Calculated properties

| Compound | Symmetry | System | Theory | Remark | Result | observed |
|---|---|---|---|---|---|---|
| BIBO | C2, #5 | - | r²SCAN+rVV10, at 300 K with vibrations | - | phonon-corrected volume V at 300 K from the r2SCAN meta-GGA 10.99 Å³/atom | volume = 11.13 Å³/atom (diffraction) |
| RbLi6OsO6 | R-3m, #166 | - | r2SCAN | - | volume per atom 10.0 Å³/atom | - |
| Mg3BeSe4 | I-42m | compare: mixture | RPBE | - | volume calculated with the RPBE functional 24.97 Å³/atom; formation energy computed using the RPBE functional -1.069 eV atom⁻¹ | - |
| Ni7Pd | P4/mmm, #123 | - | r2SCAN | - | ΔE_f 0.03 eV atom⁻¹ | - |
| MnFeO2(OH)2 | Fdd2 | - | PBE+U | the magnetic order is undecided | maximum local moment m_max 3.83 μ_B; magnetization 0.00 T; energy gain of the FM state over the most stable alternative spin configuration -99 meV per magnetic atom | - |
| CrHf2O6 | P4_2/mnm, #136 | - | PBE | - | volume per atom 11.8 Å³/atom | - |
| PaAs | Fm-3m | - | r2SCAN | - | mass per unit volume 10.52 g/cm3; E_coh 5.83 eV atom⁻¹; density of states at the Fermi level 0.821 per eV per atom | - |
| InAlI4 | I4_1/a, #88 | - | HSE06 | - | theoretical direct gap E_g^dir 3.26 eV | - |
| Cs2PdBr5 | P4/mmm, #123 | - | r²SCAN+rVV10 | - | volume per atom 36.5 Å³/atom | - |
| Cs2LiCrF6 | P-3m1 | - | r²SCAN+U | the magnetic order is undecided | net magnetic moment μ 0.30 μ_B/atom | - |
| tristrontium tetraphosphate | P1, #1 | - | r2SCAN | - | volume per atom 14.2 Å³/atom | Sr3P4O13 (P-1): volume = 13.49 Å³/atom (diffraction) |
| LiFeS2 | Pna2_1, #33 | - | r2SCAN | - | mass per unit volume 2.65 g/cm3; E_coh 3.99 eV atom⁻¹ | - |